DFT results

At the DFT (PBEsol) level, Co1 Ni5 (Cmmm, no. 65) (on the lattice of CoCu5) (remark: without LO-TO splitting) shows a highest Γ-point phonon frequency of 250 1/cm.
At the DFT (r2SCAN) level, K3 Na3 O2 S1 (Cm, no. 8) shows a mean electronic dielectric constant ε∞ of 3.103 and a mean long-wavelength refractive index of 1.761.
At the DFT (PBEsol) level, Ag3 Se4 V1 (P-43m, no. 215) (remark: without LO-TO splitting) shows a highest Γ-point phonon frequency of 304 1/cm.
At the DFT (PBEsol) level, Ag1 La1 Mg1 P2 (P3m1, no. 156) shows an electron effective mass of 0.48 m₀.
At the DFT (r2SCAN) level, Ag3 Au1 (I4/mmm, no. 139) (-3% biaxial strain in the (001) plane) (remark: without LO-TO splitting) shows a highest Γ-point phonon frequency of 158 1/cm.
According to DFT (r2SCAN), SrZn2PbTeSe3 (Pm) (remark: without LO-TO splitting) has a highest Γ-point phonon frequency of 230 1/cm.
At the DFT (PBEsol) level, Ag1 Sn1 (P21/m, no. 11) shows a computed Eg of 0.00 eV.
According to DFT (PBEsol), Ge1 S12 Si5 (C2, no. 5) has a static k value of 6.5.
At the DFT (PBEsol) level, Cd4 S1 Se1 Te3 Zn1 (Cm, no. 8) (remark: doubtful) shows a harmonic mean of the directional hole effective masses of 0.137 m₀.
According to hybrid DFT (HSE06), NaBiHf2O6 (Imm2) (+1% uniaxial strain along [001]) has a lattice parameter a of 5.749 angstrom, a unit-cell parameter b of 7.942 angstrom, a length of lattice vector c of 5.819 angstrom, a density of 8.562 g/cm^3, a ⟨dNN⟩ of 2.115 angstrom and a d_min(Bi–first shell) of 2.286 angstrom.
At the DFT-LDA level, C1 N2 Ti6 Zr3 (C2/m, no. 12) shows a DOS near EF (about ±0.4 eV) of 0.750 states/eV per atom.
At the hybrid DFT (HSE06) level, O3 Sr1 Zn2 (Immm, no. 71) (-3% biaxial strain in the (001) plane) shows a computed Eg (direct) of 3.694 eV.
According to DFT (PBEsol), WTiSiGe3 (C2) (remark: without LO-TO splitting) has a highest Γ-point phonon frequency of 353 1/cm.
At the vdW-DF-C09 level, Ir1 Ti1 (Cmcm, no. 63) shows a ΔEf of -0.90 eV per atom.
According to hybrid DFT (HSE06), Ni2 Pd1 Pt1 V2 (Pmm2, no. 25) (remark: without LO-TO splitting) has a highest Γ-point phonon frequency of 281 1/cm.
At the hybrid DFT (HSE06) level, As1 Li6 P1 (P-6m2, no. 187) shows a ΔEf of -0.79 eV per atom.
According to DFT (PBEsol), In2AlGaSe6 (P1) (at 2 GPa) has a lowest optical phonon frequency at Γ (imaginary shown as negative) of 45.13 1/cm.
According to DD-RSH-CAM, Na3 P2 Sb1 Sr3 (P-62m, no. 189) has a computed Eg (direct) of 1.693 eV.
According to DFT (r2SCAN), Ir5Pt3 (P4/mmm) has a volume per atom of 14.6 A^3/atom.
According to DFT (r2SCAN), Cd4 S4 Se1 Zn1 (R3m, no. 160) has a lowest optical phonon frequency at Γ (imaginary shown as negative) of 28.59 1/cm, an average lattice thermal conductivity at 300 K of 9.678 W/m·K, a phonon thermal conductivity κph in the plane normal to c at 300 K of 10.50 W/m·K and a lattice thermal conductivity (κxx + κyy + κzz)/3 at 300 K with one isotope per element of 10.06 W/m·K.
According to r²SCAN+D3(BJ), Te4 Ti1 Zr1 (P2/m, no. 10) (+1.2% biaxial strain in the (100) plane) has a DOS near EF (about ±0.2 eV) of 0.311 states/eV per atom, an E_strain of 2.507 meV per atom and a mean in-plane normal stress in the tension-positive convention of 1.143 GPa.
At the DFT (PBEsol) level, Ag1 In1 Te2 (P-4m2, no. 115) shows a c44 of 19.60 GPa, a ν (Hill average) of 0.359, an isotropic aggregate VP of 3.247 km/s, a vt (polycrystal) of 1.522 km/s and a ΘD (elastic) of 159.1 K. When Ag1 In1 Te2 (I-42d) is measured, the longitudinal speed of sound is 3.125 km/s (polycrystal, 295 K, ultrasonic pulse-echo), the transverse speed of sound is 1.5 km/s (at room temperature, by ultrasonic pulse-echo, on a polycrystal) and the Debye temperature is 156 K (calorimetric, low-temperature heat capacity).
At the HSE12 level, Mo3Ir (Pm-3n) (+1% uniaxial strain along [111]) (remark: without LO-TO splitting) shows a highest Γ-point phonon frequency of 227 1/cm.
According to hybrid DFT (HSE06), Nb2 Ru1 (P-3m1, no. 164) (at 6 GPa) has a computed Eg of 0.00 eV.
According to r²SCAN+rVV10+SOC, Al2 Cu2 Ru1 (Cm, no. 8) has a ΔEf of -0.30 eV per atom.
At the DFT-LDA level, Ge2 H6 K1 Na1 (Pm, no. 6) shows a volume per atom of 13.4 A^3/atom.
According to DFT (r2SCAN), S3 Te4 Zn7 (Imm2, no. 44) (+1.5% shear strain between [001] and [100]) has a lowest optical phonon frequency at Γ (imaginary shown as negative) of 38.08 1/cm.
According to DFT (r2SCAN), Ag1 Co1 Zr4 (P4/mmm, no. 123) has a computed Eg of 0.00 eV.
According to hybrid DFT (HSE06), Ba2 La1 O6 Ta1 (R-3, no. 148) has a computed Eg of 5.16 eV.
According to DFT (PBEsol), In1 N3 W1 (P21/m, no. 11) has a mean electronic dielectric constant ε∞ of 8.574 and a mean long-wavelength refractive index of 2.928.
At the DFT (r2SCAN) level, As3 Nb3 P1 Sb2 Ta3 (C2, no. 5) (-2.25% biaxial strain in the (001) plane, other dimensions held) shows an E_strain of 25.60 meV per atom and a mean in-plane normal stress in the tension-positive convention of -10.47 GPa.
At the PET-MAD-S 1.6 (machine-learned potential) level, KYSTe (R3m) shows a volume per atom of 30.4 A^3/atom.